[LDA] cubic AlRuBi2O6 (Fm-3m, No. 225), at 2 GPa (remark: doubtful): magnetic moment = 0.00 Bohr magnetons per atom
[r2SCAN] ordered SnS1.5Se0.5, sheet (remark: doubtful): valence band maximum below the vacuum level = 6.79 eV
[SevenNet-0 (machine-learned potential)] monoclinic InSc4YN6 (C2/m, No. 12): lowest ω_opt(Γ) (< 0 if imaginary) = 133.5 cm^-1
[PBEsol] monoclinic WHfO5 (Pm, No. 6), +4.5% biaxial strain in the (100) plane, other dimensions held: average distance from each atom to its closest neighbor = 1.933 angstrom, shortest W nearest-neighbour distance = 1.804 angstrom, maximum first-shell bond length around tungsten = 2.051 angstrom
[MACE-MPA-0 (machine-learned potential)] cubic SnAuMgLi (F-43m, No. 216): atomic volume = 18.7 Å³/atom; vs lab value: volume = 16.89 Å³/atom (diffraction)
[GW (G0W0 from PBE)] tetragonal ordered Sn0.5Si0.5C (P-4m2, No. 115), -1% biaxial strain in the (100) plane: calculated band gap = 1.64 eV
[PBE] InGa3As4 (Pm): calculated density = 5.137 g/cm^3, average distance from each atom to its closest neighbor = 2.509 angstrom, unit-cell edge length a = 6.809 angstrom, lattice parameter b = 4.129 angstrom, c lattice constant = 7.171 angstrom, lattice angle β of the conventional cell = 90.01 deg
[LDA] orthorhombic ordered Zr0.5Ti0.5Si (Pmn2_1, No. 31) (remark: doubtful: it includes the strain energy of another functional's geometry): formation energy = -0.91 eV/atom
[PBEsol] LiCuO2 (P3m1), +1.8% shear strain between [11-20] and [0001] (remark: doubtful: the cell may not be fully relaxed): elastic strain energy = -0.029 meV/atom, shear stress component = -0.019 GPa
[PBEsol] matlockite (PbFCl) (P4/nmm): lowest ω_opt(Γ) (< 0 if imaginary) = 43.62 cm^-1
[PBEsol] orthorhombic MnRb2Te2 (Ibam, No. 72), -0.75% biaxial strain in the (001) plane: maximum local spin moment = 4.067 μ_B, elastic strain energy = 0.690 meV/atom, average in-plane normal stress (+ tensile, − compressive) = -0.280 GPa
[mBJ] rhombohedral BeCd3S3Se (R3m, No. 160), +4.5% shear strain between [1-100] and [11-20]: calculated band gap = 2.66 eV
[PBEsol] tetragonal AgCoMg2 (P4/mmm, No. 123): calculated density = 5.803 g/cm^3, average distance from each atom to its closest neighbor = 2.666 angstrom, unit-cell edge length a = 3.100 angstrom, c lattice constant = 6.416 angstrom, mean distance between the magnesium site and the 13 closest atoms = 2.846 angstrom
[r2SCAN] defect chalcopyrite Ga2HgSe4, -1% biaxial strain in the (001) plane: electron band mass = 0.14 m_0
[HSE06@PBE] trigonal ordered In0.75Ga0.25Se0.5S0.5 (P3m1, No. 156): calculated band gap = 1.26 eV
[HSE06@PBE] tetragonal Ta2O5 (I4/mmm, No. 139), at 7.5 GPa: calculated direct gap E_g,dir = 3.610 eV; vs lab value: Ta2O5 (Amm2) at ambient pressure: band gap = 4.0 eV (powder, diffuse reflectance)
[PBE] trigonal Al2Ga4N5P (P3m1, No. 156), +1.2% biaxial strain in the (0001) plane: average DOS within approximately ±0.4 eV of the Fermi level = 0.043 states/eV per atom, elastic strain energy = 3.544 meV/atom, average in-plane normal stress (+ tensile, − compressive) = 3.693 GPa
[PBE+D3(BJ)] orthorhombic AlB7P8 (Imm2, No. 44): hole conductivity effective mass (directional harmonic mean) = 0.442 m_0
[PBE+D3(BJ)] GeTe2 (P42/nmc): atomic volume = 30.6 Å³/atom
[rev-vdW-DF2] rhombohedral ordered In0.5Ga0.5Se (R3m, No. 160) (remark: doubtful: the gap is so narrow that the bands may be inverted): hole conductivity effective mass (directional harmonic mean) = 0.080 m_0
[HSE06@PBE] Mg2ZnO3 (P-3m1), +2% biaxial strain in the (0001) plane, other dimensions held: calculated direct gap E_g,dir = 5.091 eV
[r2SCAN] orthorhombic AlLu2LaO6 (Pmn2_1, No. 31): hole conductivity effective mass (directional harmonic mean) = 1.466 m_0
[SevenNet-l3i5+D3(BJ) (machine-learned potential)] cubic perovskite KMgF3 (Pm-3m), -0.5% biaxial strain in the (110) plane (remark: without LO-TO splitting): highest phonon wavenumber at q = 0 (without LO–TO splitting) = 473 cm^-1; vs lab value: KMgF3 (Pm-3m): highest zone-centre phonon = 457 cm⁻¹ (at room temperature, by far-infrared reflectivity, on a single crystal)
[LDA] trigonal Fe2Mn (P-3m1, No. 164) (remark: without LO-TO splitting): highest phonon wavenumber at q = 0 (without LO–TO splitting) = 303 cm^-1